{"compound": "ordered HgS0.5Se0.5", "space_group": "R-3m", "system": "at the lattice parameters of Pb2SSe", "method": "PET-OMat-S (machine-learned potential)", "elastic stiffness constant C11 [GPa]": 29.12, "elastic stiffness constant C12 [GPa]": 12.13, "elastic stiffness constant C13 [GPa]": 2.07, "elastic stiffness constant C33 [GPa]": 38.55, "elastic stiffness constant C44 [GPa]": 0.62}
{"compound": "Ge1 Ta1", "space_group": "F-43m", "method": "PBE", "remark": "doubtful: the cell is unstable against strain in DFT", "elastic stiffness constant C11 [GPa]": 96.40, "elastic stiffness constant C12 [GPa]": 83.22, "elastic stiffness constant C44 [GPa]": -11.74}
{"compound": "Na2 O1", "space_group": "Pn-3m", "method": "PBEsol", "elastic stiffness constant C11 [GPa]": 27.26, "elastic stiffness constant C12 [GPa]": 32.24, "elastic stiffness constant C44 [GPa]": 14.13}
{"compound": "In2Ga2As3F3", "space_group": "R3", "method": "PET-MAD-S 1.6 (machine-learned potential)", "elastic stiffness constant C11 [GPa]": 84.14, "elastic stiffness constant C12 [GPa]": 40.62, "elastic stiffness constant C13 [GPa]": 18.46, "elastic stiffness constant C33 [GPa]": 35.76, "elastic stiffness constant C44 [GPa]": -7.92}
{"compound": "Ir3Cu3Al2", "space_group": "R-3m", "method": "PET-OMat-S (machine-learned potential)", "elastic stiffness constant C11 [GPa]": 206.8, "elastic stiffness constant C12 [GPa]": 236.6, "elastic stiffness constant C13 [GPa]": 98.32, "elastic stiffness constant C33 [GPa]": 350.9, "elastic stiffness constant C44 [GPa]": 6.51}
{"compound": "bcc Ru", "method": "LDA", "remark": "doubtful: the cell is unstable against strain in DFT", "elastic stiffness constant C11 [GPa]": 72.84, "elastic stiffness constant C12 [GPa]": 467.7, "elastic stiffness constant C44 [GPa]": 199.9}
{"compound": "HfC", "space_group": "P63mc", "method": "PBEsol", "remark": "doubtful: the cell is unstable against strain in DFT", "elastic stiffness constant C11 [GPa]": 106.0, "elastic stiffness constant C12 [GPa]": 177.0, "elastic stiffness constant C13 [GPa]": 38.93, "elastic stiffness constant C33 [GPa]": 290.8, "elastic stiffness constant C44 [GPa]": 90.12}
{"compound": "P2 Pb1 Sn1", "space_group": "P3m1", "method": "PBE+D3(BJ)", "remark": "doubtful: the cell is unstable against strain in DFT", "elastic stiffness constant C11 [GPa]": 67.28, "elastic stiffness constant C12 [GPa]": 16.36, "elastic stiffness constant C13 [GPa]": 5.49, "elastic stiffness constant C33 [GPa]": 36.49, "elastic stiffness constant C44 [GPa]": -8.45}
{"compound": "Ag1 K5 S3", "space_group": "P-62m", "method": "LDA", "remark": "doubtful: the cell is unstable against strain in DFT", "elastic stiffness constant C11 [GPa]": 36.14, "elastic stiffness constant C12 [GPa]": 34.81, "elastic stiffness constant C13 [GPa]": -0.60, "elastic stiffness constant C33 [GPa]": 29.62, "elastic stiffness constant C44 [GPa]": -14.58}
{"compound": "face-centered cubic Pt", "lab value": "C11 346.7 GPa (fcc, 298 K), C12 250.7 GPa (fcc, 298 K), C44 76 GPa (fcc)", "method": "GFN1-xTB (tight binding)", "elastic stiffness constant C11 [GPa]": 196.8, "elastic stiffness constant C12 [GPa]": 189.6, "elastic stiffness constant C44 [GPa]": -16.36}
{"compound": "Mn4 N1", "space_group": "P-43m", "method": "PET-OMat-S (machine-learned potential)", "elastic stiffness constant C11 [GPa]": 181.1, "elastic stiffness constant C12 [GPa]": 196.3, "elastic stiffness constant C44 [GPa]": -59.13}
{"compound": "SnZn4O5", "space_group": "R3m", "method": "MACE-MPA-0 (machine-learned potential)", "elastic stiffness constant C11 [GPa]": 128.0, "elastic stiffness constant C12 [GPa]": 109.0, "elastic stiffness constant C13 [GPa]": 56.65, "elastic stiffness constant C33 [GPa]": 180.4, "elastic stiffness constant C44 [GPa]": -39.00}
{"compound": "LaScO3", "space_group": "P3m1", "method": "r2SCAN", "remark": "doubtful: the cell is unstable against strain in DFT", "elastic stiffness constant C11 [GPa]": 195.3, "elastic stiffness constant C12 [GPa]": 157.9, "elastic stiffness constant C13 [GPa]": 79.71, "elastic stiffness constant C33 [GPa]": 139.1, "elastic stiffness constant C44 [GPa]": 64.43}
{"compound": "Ag1 S1 Sb1 Se1", "space_group": "R3m", "method": "MACE-MPA-0 (machine-learned potential)", "elastic stiffness constant C11 [GPa]": 43.80, "elastic stiffness constant C12 [GPa]": 49.28, "elastic stiffness constant C13 [GPa]": 13.89, "elastic stiffness constant C33 [GPa]": 29.64, "elastic stiffness constant C44 [GPa]": 1.55}
{"compound": "Co6 Ta1 W1", "space_group": "P-6m2", "method": "EAM (force field)", "elastic stiffness constant C11 [GPa]": 127.7, "elastic stiffness constant C12 [GPa]": 388.2, "elastic stiffness constant C13 [GPa]": 144.2, "elastic stiffness constant C33 [GPa]": 355.1, "elastic stiffness constant C44 [GPa]": 47.18}
{"compound": "N8 Si5 Zr1", "space_group": "I-4", "method": "LDA", "remark": "doubtful: the cell is unstable against strain in DFT", "elastic stiffness constant C11 [GPa]": -114.9, "elastic stiffness constant C12 [GPa]": 669.8, "elastic stiffness constant C13 [GPa]": 190.3, "elastic stiffness constant C33 [GPa]": 249.8, "elastic stiffness constant C44 [GPa]": 110.1}
{"compound": "Nb6 Pt1 Rh1", "space_group": "P4/mmm", "method": "PET-MAD-S 1.6 (machine-learned potential)", "elastic stiffness constant C11 [GPa]": 131.1, "elastic stiffness constant C12 [GPa]": 263.6, "elastic stiffness constant C13 [GPa]": 126.8, "elastic stiffness constant C33 [GPa]": 201.9, "elastic stiffness constant C44 [GPa]": 24.10}
{"compound": "Cu1 Ru2", "space_group": "P4/mmm", "method": "PET-OMat-S (machine-learned potential)", "elastic stiffness constant C11 [GPa]": 293.7, "elastic stiffness constant C12 [GPa]": 10.97, "elastic stiffness constant C13 [GPa]": 164.4, "elastic stiffness constant C33 [GPa]": 369.2, "elastic stiffness constant C44 [GPa]": 103.6}
{"compound": "Al3 N1 Sb2", "space_group": "I-4m2", "method": "PBE", "remark": "doubtful: the cell is unstable against strain in DFT", "elastic stiffness constant C11 [GPa]": 62.71, "elastic stiffness constant C12 [GPa]": 96.23, "elastic stiffness constant C13 [GPa]": 54.98, "elastic stiffness constant C33 [GPa]": 74.87, "elastic stiffness constant C44 [GPa]": 30.54}
{"compound": "Co3 Cr3 Ir2", "space_group": "P-6m2", "method": "SevenNet-l3i5 (machine-learned potential)", "elastic stiffness constant C11 [GPa]": 274.0, "elastic stiffness constant C12 [GPa]": 296.2, "elastic stiffness constant C13 [GPa]": 226.2, "elastic stiffness constant C33 [GPa]": 545.8, "elastic stiffness constant C44 [GPa]": 60.37}
{"compound": "As1 Li1 Na2 O4", "space_group": "P-6m2", "method": "SevenNet-l3i5 (machine-learned potential)", "elastic stiffness constant C11 [GPa]": 76.74, "elastic stiffness constant C12 [GPa]": 111.2, "elastic stiffness constant C13 [GPa]": 24.53, "elastic stiffness constant C33 [GPa]": 84.71, "elastic stiffness constant C44 [GPa]": 39.40}
{"compound": "Fe1 Pd1", "space_group": "Pm-3m", "method": "SevenNet-0 (machine-learned potential)", "remark": "not the ground state", "elastic stiffness constant C11 [GPa]": 126.6, "elastic stiffness constant C12 [GPa]": 165.4, "elastic stiffness constant C44 [GPa]": 60.50}
{"compound": "O2 Sn1 Zn1", "space_group": "P3m1", "method": "PBEsol", "remark": "doubtful: the cell is unstable against strain in DFT", "elastic stiffness constant C11 [GPa]": 130.5, "elastic stiffness constant C12 [GPa]": 63.88, "elastic stiffness constant C13 [GPa]": 14.21, "elastic stiffness constant C33 [GPa]": 44.68, "elastic stiffness constant C44 [GPa]": -23.46}
{"compound": "rutile SnO2", "space_group": "P4_2/mnm", "lab value": "C11 261.7 GPa (cassiterite (rutile structure), 298 K), C12 177.2 GPa (cassiterite (rutile structure), 298 K), C13 155.5 GPa (cassiterite (rutile structure), 298 K), C33 449.6 GPa (cassiterite (rutile structure), 298 K), C44 103 GPa (single crystal, ultrasonic pulse superposition)", "method": "PET-OMat-S (machine-learned potential)", "elastic stiffness constant C11 [GPa]": -73.22, "elastic stiffness constant C12 [GPa]": 420.4, "elastic stiffness constant C13 [GPa]": 126.8, "elastic stiffness constant C33 [GPa]": 370.6, "elastic stiffness constant C44 [GPa]": 85.84}
{"compound": "Co1 Si8 Ti3", "space_group": "Pm-3m", "method": "SevenNet-l3i5 (machine-learned potential)", "elastic stiffness constant C11 [GPa]": 66.00, "elastic stiffness constant C12 [GPa]": 96.98, "elastic stiffness constant C44 [GPa]": 5.67}
{"compound": "Ag2Cu3NiSn2", "space_group": "R3m", "method": "MACE-MPA-0 (machine-learned potential)", "elastic stiffness constant C11 [GPa]": 132.6, "elastic stiffness constant C12 [GPa]": 83.04, "elastic stiffness constant C13 [GPa]": 75.06, "elastic stiffness constant C33 [GPa]": 116.8, "elastic stiffness constant C44 [GPa]": 4.90}
{"compound": "Se3 W1", "space_group": "P4/nmm", "method": "PBE", "elastic stiffness constant C11 [GPa]": 65.32, "elastic stiffness constant C12 [GPa]": 40.18, "elastic stiffness constant C13 [GPa]": 1.14, "elastic stiffness constant C33 [GPa]": 2.51, "elastic stiffness constant C44 [GPa]": -0.84}
{"compound": "Ag1 N4 Sc2 Si1", "space_group": "P-6m2", "method": "PET-MAD-S 1.6 (machine-learned potential)", "elastic stiffness constant C11 [GPa]": 152.9, "elastic stiffness constant C12 [GPa]": 190.6, "elastic stiffness constant C13 [GPa]": 93.53, "elastic stiffness constant C33 [GPa]": 297.6, "elastic stiffness constant C44 [GPa]": 72.16}
{"compound": "Al", "space_group": "Im-3m", "method": "PBE", "remark": "doubtful: the cell is unstable against strain in DFT", "elastic stiffness constant C11 [GPa]": 42.36, "elastic stiffness constant C12 [GPa]": 82.18, "elastic stiffness constant C44 [GPa]": 44.44}
{"compound": "Ag1 S2 Y1", "space_group": "R-3m", "system": "at the lattice parameters of NaYS2", "method": "PBEsol", "elastic stiffness constant C11 [GPa]": 104.7, "elastic stiffness constant C12 [GPa]": 42.64, "elastic stiffness constant C13 [GPa]": 28.79, "elastic stiffness constant C33 [GPa]": 59.88, "elastic stiffness constant C44 [GPa]": -17.38}
{"compound": "fluorite-type CuAl2", "space_group": "Fm-3m", "method": "EAM (force field)", "elastic stiffness constant C11 [GPa]": 121.6, "elastic stiffness constant C12 [GPa]": 83.69, "elastic stiffness constant C44 [GPa]": -6.83}
{"compound": "As3 Hg1 Zn4", "space_group": "P4/mmm", "method": "PET-OMAD-S (machine-learned potential)", "elastic stiffness constant C11 [GPa]": 81.95, "elastic stiffness constant C12 [GPa]": 15.50, "elastic stiffness constant C13 [GPa]": 28.69, "elastic stiffness constant C33 [GPa]": 47.86, "elastic stiffness constant C44 [GPa]": -0.92}